DFT results

Q: What does r2SCAN+rVV10 give for CdSeO3·H2O (Pnma)?
A: The V/N is 11.8 A^3/atom.
Experiment gives it a volume of 12.27 Å³/atom (293 K, diffraction).

Q: What does r2SCAN+rVV10 give for cubic K2SnCl6?
A: The average partial charge on potassium by Bader partitioning is 0.89 e, the average partial charge on tin by Bader partitioning is 2.14 e and the average partial charge on chlorine by Bader partitioning is -0.65 e.

Q: What does r2SCAN meta-GGA give for orthorhombic BaPtAl (Pnma, no. 62)?
A: The average partial charge on barium by Bader partitioning is 1.23 e, the average partial charge on platinum by Bader partitioning is -2.60 e and the average partial charge on aluminum by Bader partitioning is 1.37 e.

Q: What does r2SCAN meta-GGA give for trigonal CaIrTeO6 (P-31c, no. 163)?
A: The electron eff. mass (ab plane) is 7.1 m0.

Task: estimate the r2SCAN+U result for orthorhombic LiCd2MoF8 (Cmmm, no. 65).
Answer: Nv at 300 K 6.2e+20 per cm³, energy separation to the next valence band of the same spin 0.07 eV and ΔE to VB top of opposite spin 2.31 eV

Task: estimate the r2SCAN meta-GGA result for monoclinic ScZr4Ru (C2/m, no. 12).
Answer: average partial charge on scandium by Bader partitioning 1.34 e, average partial charge on zirconium by Bader partitioning 0.30 e and average partial charge on ruthenium by Bader partitioning -2.52 e

Task: estimate the r2SCAN meta-GGA result for monoclinic K2Na2Nd4Nb2O13 (C2/c, no. 15).
Answer: effective mass of electrons 21.00 m0

Q: What does HSE06 hybrid DFT give for CsNbSe3 (Cmc21)?
A: The calculated electronic band gap is 0.51 eV.

Q: What does r2SCAN meta-GGA give for orthorhombic Lu3Co (Pnma, no. 62)?
A: The Bader volume averaged over Lu sites is 21.3 Å^3 and the Bader volume averaged over Co sites is 28.8 Å^3.

Q: What does r2SCAN meta-GGA give for monoclinic Ag5AsS5 (C2/m, no. 12)?
A: The absorption cross section per unit volume of a small sphere in water from 400 to 700 nm is 16 μm²/μm³ and the absorption cross section per unit volume of a small sphere in water from 700 to 1350 nm is 13 μm²/μm³.

Task: estimate the r2SCAN+U+rVV10 result for monoclinic Mn(NH3)2F2 (C2/m, no. 12).
Answer: effective mass of electrons 0.52 m0

Task: estimate the r2SCAN+rVV10 result for Fr2ReBr6 (Fm-3m).
Answer: formation energy -1.25 eV per atom

Task: estimate the r2SCAN meta-GGA result for monoclinic Sr2GaSbO6 (P21/c, no. 14).
Answer: Bader volume averaged over Sr sites 15.5 Å^3, Bader volume averaged over Ga sites 6.8 Å^3, Bader volume averaged over Sb sites 8.5 Å^3 and Bader volume averaged over O sites 12.6 Å^3

Q: What does r2SCAN meta-GGA give for monoclinic La2PdCu2 (C2/m, no. 12)?
A: The spectral width of the hyperbolic regime is 0.00 eV and the average interband contribution to Im(ε) in the 800–2500 nm range is 43.

Task: estimate the r2SCAN meta-GGA result for tetragonal Fr3SeF7 (P4/mbm, no. 127).
Answer: V/N 22.1 A^3/atom

Task: estimate the r2SCAN meta-GGA result for hexagonal Gd3Mg3AuTl2 (P-62m, no. 189).
Answer: maximum ρλ over the transport axes 64.6 ×10⁻¹⁶ Ω m²

Q: What does r2SCAN meta-GGA give for tetragonal NiPdPtSn (P4/nmm, no. 129)?
A: The formation energy is -0.31 eV per atom.

Task: estimate the r2SCAN meta-GGA result for PdPtAl2 (P21).
Answer: density of states at the Fermi energy including spin-orbit interaction 0.19 per eV per atom

Q: What does r2SCAN meta-GGA give for tetragonal LaAg2Au2 (I4/mmm, no. 139)?
A: The G is 21.6 GPa, the Young's modulus of elasticity is 60.1 GPa, the lateral contraction ratio ν is 0.39, the density ρ is 11.2 g/cm³, the bulk modulus under hydrostatic loading is 90.5 GPa and the universal elastic anisotropy index is 2.2.

Task: estimate the r2SCAN meta-GGA result for monoclinic Y2ZnInAl (P21/m, no. 11).
Answer: magnitude of CQ(In) 153 MHz, highest In NQR frequency 25.3 MHz, aluminum electric field gradient (Vzz) -1.33 ×10²¹ V/m², Al-site field-gradient asymmetry parameter 0.44, magnitude of CQ(Al) 4.72 MHz and highest Al NQR frequency 1.37 MHz

Q: What does r2SCAN+rVV10 give for monoclinic C4H12CoN2O6S2 (P21/c, no. 14)?
A: The G is 13.5 GPa, the Young's modulus of elasticity is 33.9 GPa, the lateral contraction ratio ν is 0.25, the density ρ is 2.17 g/cm³, the bulk modulus under hydrostatic loading is 21.9 GPa and the universal elastic anisotropy index is 1.1.

Q: What does r2SCAN meta-GGA give for Sr2Rh4InGa3 (P-4m2)?
A: The Bader volume averaged over Sr sites is 18.0 Å^3, the Bader volume averaged over Rh sites is 23.2 Å^3, the Bader volume averaged over In sites is 19.8 Å^3 and the Bader volume averaged over Ga sites is 16.4 Å^3.

Q: What does r2SCAN meta-GGA give for AcScZn2Al2 (P-3m1)?
A: The zinc electric field gradient (Vzz) is 4.34 ×10²¹ V/m², the Zn-site field-gradient asymmetry parameter is 0.00, the magnitude of CQ(Zn) is 12.8 MHz, the highest Zn NQR frequency is 3.84 MHz, the aluminum electric field gradient (Vzz) is 1.67 ×10²¹ V/m² and the Al-site field-gradient asymmetry parameter is 0.00.

Task: estimate the HSE06 hybrid DFT result for CuZnF5 (P21/c).
Answer: calculated smallest valence-to-conduction band separation at the same k-point 3.45 eV